cubic Cu4P6N12O in I-43m / PBEsol+SOC / theoretical E_gap: 0.0 eV
cubic MnRh2Ga in Fm-3m / N12-SX / magnetic moment per atom: 1.1 Bohr magnetons per atom
tetragonal BaCo2Ga2 in I4/mmm / PET-OMat-S (machine-learned potential) / E_form: -0.2 eV/atom
Rb2Sn2O3 in R-3m, +3.6% shear strain between [1-100] and [0001] / DFT (PBEsol) / average nearest-neighbour interatomic distance: 2.332 angstrom / shortest center-to-vertex distance in the O coordination polyhedron: 2.054 angstrom / maximum first-shell bond length around oxygen: 2.061 angstrom
cubic Rb3RhH6 in Fm-3m, under 3 GPa / HSE06 hybrid DFT / theoretical lowest direct bandgap: 4.862 eV
tetragonal AuCuBi2O2S2 in P-4m2 / rev-vdW-DF2 / theoretical lowest direct bandgap: 0.549 eV
hexagonal Sc3Sb2Te in P63/mmc, +2% strain along the [1-100] axis, no transverse cell relaxation / MACE-MPA-0 (machine-learned potential) / strain-induced change in total energy: 3.207 meV/atom / uniaxial stress σ (positive in tension): 1.964 GPa
tetragonal In4AgAl3 in P4/mmm / DFT (PBEsol) / volume: 21 Å³ per atom
cubic SrCu3Si4O12 in Im-3 / r2SCAN meta-GGA / hole conductivity effective mass (directional harmonic mean): 4.585 m₀ / arithmetic mean of the Voigt and Reuss shear moduli: 179.7 GPa / Young's modulus E in the Hill approximation: 441.4 GPa / elastic modulus C11: 483.6 GPa / elastic modulus C12: 164.3 GPa / elastic modulus C44: 194.4 GPa
Cu2Al5 in R-3m / r2SCAN meta-GGA / a-axis length: 2.777 angstrom / c lattice constant: 45.41 angstrom / theoretical density: 4.303 g/cm^3 / average nearest-neighbour interatomic distance: 2.639 angstrom / shortest center-to-vertex distance in the Cu coordination polyhedron: 2.581 angstrom / maximum first-shell bond length around copper: 2.777 angstrom
cubic Sc2IrCu in Fm-3m / r2SCAN+SOC / E_form: -0.8 eV/atom
Hf2V3Co in R-3m / WC / DOS within ~0.2 eV of EF: 0.820 states/eV per atom
rhombohedral BaB2HfO6 in R-3 / LC-ωPBE / theoretical E_gap: 12.3 eV
trigonal GaAl5P5As in P3m1 / MS1 / theoretical E_gap: 1.8 eV
monoclinic Bi2Te3 in C2/m / rev-vdW-DF2 (remark: doubtful: it relaxed to a cell whose proportions differ from the given one's by over 8%) / E_form: -0.2 eV/atom [measured: Bi2Te3 (R-3m): formation enthalpy = -79.21 kJ/mol (powder, 298 K, EMF of concentration cells)]
triclinic Na8Mo2N4SO3 in P1, under 5 GPa / DFT (PBEsol) / volume: 15 Å³ per atom
tetragonal FrK2NbO4 in I-42m, [110]–[001] shear strain: +1.5% / r2SCAN meta-GGA / me*: 0.52 m₀
L21 TiCu2Al / GAM / volume: 14 Å³ per atom [measured: volume = 13.66 Å³/atom (diffraction)]
rhombohedral Tl2O in R-3m, +1.5% strain along the [11-20] axis, no transverse cell relaxation / r2SCAN+D3(BJ) (remark: doubtful) / me*: 0.18 m₀
rhombohedral Al3B4N6As in R3m, biaxial ε∥ = +0.8%, (0001) plane / TPSS / volume: 9 Å³ per atom
FePt2 in I41/amd, spins alternating (110) planes / HSE12s / magnetic moment per atom: 0.0 Bohr magnetons per atom
rhombohedral MgAl2SiO6 in R3 / HSE06 hybrid DFT / me*: 0.39 m₀
hexagonal ScBr2I in P63/mmc / PET-OMat-S (machine-learned potential) (remark: without LO-TO splitting) / highest optical phonon frequency at Γ: 294 cm-1
hexagonal SrCuSn in P63/mmc / vdW-DF3-opt1 / E_form: -0.4 eV/atom